First-principles data

formula	symmetry	method	remark	formation energy per atom [eV atom⁻¹]	expt.
NbCrSe4	P-6m2	MS2	doubtful: it includes the strain energy of another functional's geometry	-0.59	-
InGaPAs	R3m	r2SCAN meta-GGA	-	-0.42	-
NiPt2Pd3Ge3	Pm	r2SCAN meta-GGA	-	-0.46	-
CoPS3 (cobalt phosphorus trisulfide)	C2/m	DFT (PBE)	doubtful: it includes the strain energy of another functional's geometry	-0.23	-
Zn2PCl	P3m1	PBE+D3(BJ)	-	-0.43	-
ZnIn2Se4 (zinc indium selenide)	Aem2	r2SCAN meta-GGA	-	-0.74	-
B33 AlZr	-	DFT-LDA	doubtful: it includes the strain energy of another functional's geometry	-0.46	formation enthalpy -106 kJ/mol (Knudsen effusion)
InAlAsBi	Pmm2	SCAN	doubtful: it includes the strain energy of another functional's geometry	-0.17	-
Tl2MoB2	Imm2	DFT (PBEsol)	-	0.64	-
MnTiBa2O6	P4/mmm	DFT (PBE)	not the ground state	-2.61	-
K3FeF6	Fm-3m	DFT-LDA	doubtful: it includes the strain energy of another functional's geometry	-2.75	-
Al6CuRu2	C2/m	PET-OMAD-S (machine-learned potential)	-	-0.45	-